tetragonal Sc3Rh2Pt (101) [P4/mmm] (9.1 Å film) was studied in HSE12, where its calculated energy band gap equals 0.00 eV.
Within hybrid DFT (HSE06), Ru2AlSi [P4/mmm] (remark: doubtful: it includes the strain energy of another functional's geometry) is found to have a ΔEf of -0.93 eV atom⁻¹.
tetragonal KInTe2 [I4/mcm] was studied in hybrid DFT (HSE06), where its a equals 8.756 Å, its unit-cell parameter c equals 7.386 Å, its density ρ equals 4.799 g/cm3, its average nearest-neighbor distance ⟨dNN⟩ equals 3.041 Å and its shortest interatomic distance equals 2.824 Å. In the lab, KInTe2 (I4/mcm) shows a = 8.52, c = 7.39 Å.
S substituting for P in YFe2GeP [I4mm] (1 in 5) was studied in DFT (r2SCAN), where its density of states within about 0.4 eV of the Fermi energy equals 0.560 states/eV per atom.
Within HSE06+D3, bismuthinite (bismuth sulfide) is found to have a density ρ of 6.807 g/cm3, an average nearest-neighbor distance ⟨dNN⟩ of 2.628 Å, an a of 11.42 Å, a unit-cell parameter b of 3.964 Å, a unit-cell parameter c of 11.08 Å and an average nearest-neighbor distance around Bi (CN = 3) of 2.667 Å. Experimentally, it has a density of 6.78 g/cm³ (bismuthinite, natural mineral) and a = 11.316, b = 3.971, c = 11.178 Å (diffraction, on the paper's own axes).
Within hybrid DFT (HSE06), a neutral Ni-on-Sb antisite defect (Ni_{Sb}) (4-fold site) in tetragonal Ca2MgNi4Sb3 [P-4m2] (30-atom cell) is found to have a density of states within about 0.4 eV of the Fermi energy of 0.436 states/eV per atom.
A neutral Y vacancy (V_{Y}) in trigonal YAlSi2 [P-3m1] (32-atom cell) was studied in DFT (LDA) (remark: doubtful), where its density of states within about 0.4 eV of the Fermi energy equals 0.266 states/eV per atom.
P substituting for Te (6-fold site) in hexagonal Sb2Te [P-3m1] (1 in 12) was studied in HSE06+D3(BJ), where its density of states within about 0.4 eV of the Fermi energy equals 0.131 states/eV per atom.
monoclinic Zr2AlN [C2/m] was studied in DFT (r2SCAN), where its V/N equals 16.4 A^3/atom.
TlAsTe2 [R3m] was studied in GLLB-SC, where its calculated energy band gap equals 0.95 eV. Measurements on TlAsTe2 (amorphous) find an optical gap of 0.62 eV (300 K).
Within hybrid DFT (HSE06), a Sb-for-As substitution (Sb_{As}) (site 3 of 3) in tetragonal Ga7P2As5 [I-4m2] (1 in 10) (remark: doubtful: it includes the strain energy of another functional's geometry) is found to have an energy of substitution of 0.75 eV.
Within r2SCAN+SOC, orthorhombic ordered Ta0.8Nb0.2W [Cmmm] (remark: doubtful: it includes the strain energy of another functional's geometry) is found to have a ΔEf of -0.08 eV atom⁻¹.